Within PBE+U, monoclinic PdCo2P2O8 (P21/c, monoclinic) is found to have a net moment of 0.61 μB/atom.

rhombohedral InAlO3 (R3m, rhombohedral) (under biaxial strain of -1% in the (11-20) plane) was studied in AM05, where its mean electron mass equals 0.26 m_e.

Within rev-vdW-DF2, In4ISe2S (Cm) is found to have a shortest distance from Se to its first shell of neighbours of 2.675 Å and a longest distance from Se to its first shell of neighbours of 2.691 Å.

Within PET-OMat-S (machine-learned potential), orthorhombic Mn4InAlB4 (Cmmm, orthorhombic) is found to have a volume of 9.8 Å³/atom.

Within DFT (LDA), Ti2AlN3 (P-3m1) is found to have a density of states within about 0.2 eV of the Fermi level of 0.265 states/eV per atom.

trigonal SrGeTeS6 (P-31m, trigonal) was studied in DFT (r2SCAN), where its energy relative to the P312 order equals 85.01 meV/atom.

orthorhombic TiMoVN3 (Imm2, orthorhombic) (at 3 GPa) was studied in DFT (LDA), where its volume equals 9.0 Å³/atom.

tetragonal BeHgZn2Te4 (P-4m2, tetragonal) (57% unlike-species pairs, Pmm2 ordering) was studied in DFT (PBEsol), where its density equals 6.319 g/cm³ and its mean distance to the nearest neighbour equals 2.591 Å.

WC-type NbN was studied in DFT (PBE), where its energy of formation equals -1.14 eV/atom. Measurements on NbN (phase not stated) find a formation enthalpy of -236.4 kJ/mol (298.15 K).

Within HSEsol, trigonal MgZn5STe5 (P3m1, trigonal) (same cell size and shape as CdZn5STe5) is found to have a calculated smallest direct gap of 1.435 eV.

Within DFT (r2SCAN), tetragonal InBP2 (P-4m2, tetragonal) (under biaxial strain of +1.5% in the (001) plane) is found to have a lattice constant a of 3.647 Å, a lattice constant c of 10.94 Å, a density of 4.280 g/cm³, a mean distance to the nearest neighbour of 2.239 Å, a shortest distance from In to its first shell of neighbours of 2.465 Å and a longest distance from In to its first shell of neighbours of 2.495 Å.

Within DFT (PBEsol), clinoenstatite (MgSiO3) (under uniaxial strain of +3.6% in the [100] direction) is found to have a lattice constant a of 9.733 Å, a lattice constant b of 8.716 Å, a lattice constant c of 5.145 Å, a density of 3.148 g/cm³, a mean distance to the nearest neighbour of 1.705 Å and a shortest distance from O to its first shell of neighbours of 1.600 Å. In the lab, MgSiO3 (P21/c) shows a = 9.607, b = 8.815, c = 5.169 Å (299 K, X-ray powder diffraction, on the paper's own axes). In the lab, unstrained MgSiO3 (clinoenstatite, P21/c) shows a density of 3.19 g/cm³ (specific gravity).

Within PET-MAD-S 1.6 (machine-learned potential), cubic LiCrRu2 (Fm-3m, cubic) (under biaxial strain of -1% in the (001) plane) is found to have a lowest optical phonon at the zone centre (negative if imaginary) of 153.6 cm⁻¹.

tetragonal MnFePtNi9 (P4mm, tetragonal) (applied [110]–[001] shear of +2.4%) was studied in PET-OMat-S (machine-learned potential), where its energy relative to the unstrained cell equals 2.511 meV/atom and its shear stress equals 2.937 GPa.

hexagonal Mn3Ge (P63/mmc, hexagonal) (under biaxial strain of +1.2% in the (10-10) plane) was studied in DFT (PBE), where its density of states within about 0.2 eV of the Fermi level equals 0.857 states/eV per atom, its spin polarisation near the Fermi level equals 3.83 %, its largest spin moment on one atom equals 1.716 μB, its energy relative to the unstrained cell equals 3.389 meV/atom and its mean in-plane stress, positive in tension equals 1.527 GPa. Experimentally, unstrained Mn3Ge (hexagonal, P63/mmc) has an ordered moment of 2 μB (for Mn, neutron diffraction).

Within SCAN, monoclinic VCrH (Cm, monoclinic) is found to have a density of states within about 0.2 eV of the Fermi level of 0.516 states/eV per atom and a mean Fermi velocity of 3.239 10⁵ m/s.

cubic Zn4SnSiO8 (F-43m, cubic) was studied in DFT (PBE) (remark: doubtful), where its hole mass (harmonic mean over directions) equals 2.391 m_e.

Within DFT (LDA), trigonal GaAlAsSb (P3m1, trigonal) is found to have a bulk modulus of 64 GPa.

La7Fe4Ni12 (I-42m) was studied in DFT (PBE), where its volume equals 17.2 Å³/atom.

trigonal SnSi5C6 (P3m1, trigonal) was studied in DFT (PBEsol), where its bulk modulus equals 202 GPa.

tetragonal CsAgF2 (P4/mmm, tetragonal) was studied in HSE06@PBE, where its calculated smallest direct gap equals 3.745 eV.

CdHgSSe (P3m1) (-1.6% uniaxial strain along [0001]) was studied in DFT (PBEsol), where its mean transverse strain equals 0.518 %.

Mn2PtPd (Pmmm) (+1.2% uniaxial strain along [100]) was studied in PET-OMat-S (machine-learned potential) (remark: doubtful: it relaxed to a cell whose proportions differ from the given one's by over 8%), where its energy relative to the unstrained cell equals 0.609 meV/atom and its uniaxial stress, positive in tension equals 0.972 GPa.

trigonal Ba2SrTi3O9 (P3m1, trigonal) (under biaxial strain of -1.5% in the (001) plane) was studied in rigid-ion Morse (force field) (remark: doubtful), where its energy relative to the unstrained cell equals 7.068 meV/atom and its mean in-plane stress, positive in tension equals -6.101 GPa.

Within revPBE, cubic perovskite PbTiO3 (relaxed from Pm-3m) is found to have an energy of formation of -2.10 eV/atom. In the lab, PbTiO3 (tetragonal, P4mm) shows a formation enthalpy of -1145.2 kJ/mol (298 K).

tetragonal CuAl2 (I4/mmm, tetragonal) was studied in DFT (LDA), where its density of states within about 0.2 eV of the Fermi level equals 0.374 states/eV per atom.

Within DFT (PBEsol), Hf2Ti3N5 (R-3m) (+2% uniaxial strain along [0001], other dimensions held) is found to have a mean distance to the nearest neighbour of 2.167 Å, a shortest distance from Ti to its first shell of neighbours of 2.133 Å and a longest distance from Ti to its first shell of neighbours of 2.179 Å.

Within DFT (PBE), CoNi6Cu (P4/mmm) (-1.6% uniaxial strain along [001]) is found to have a density of states within about 0.2 eV of the Fermi level of 1.152 states/eV per atom, a spin polarisation near the Fermi level of -70.65 % and a largest spin moment on one atom of 1.768 μB.

scheelite LaNbO4 (at 6 GPa) was studied in r2SCANh, where its calculated smallest direct gap equals 5.609 eV. In experiments on LaNbO4 (C2/c), the optical gap is 4.35 eV (from a fit that allows for excitons, at an unstated temperature, by diffuse reflectance, on a powder).

trigonal Ta2TiC3 (P-3m1, trigonal) was studied in DFT (PBE), where its lattice constant a equals 3.141 Å, its lattice constant c equals 7.663 Å, its density equals 11.31 g/cm³, its mean distance to the nearest neighbour equals 2.212 Å, its shortest distance from Ti to its first shell of neighbours equals 2.202 Å and its longest distance from Ti to its first shell of neighbours equals 2.202 Å.

Within AM05, vacancy-ordered double perovskite Cs2SnCl6 (Fm-3m) (+1.5% biaxial strain in the (001) plane) is found to have an energy relative to the unstrained cell of 0.397 meV/atom and a mean in-plane stress, positive in tension of 0.179 GPa.

Within PET-OMAD-S (machine-learned potential), SnGe3 (R3m) is found to have a volume of 25.7 Å³/atom.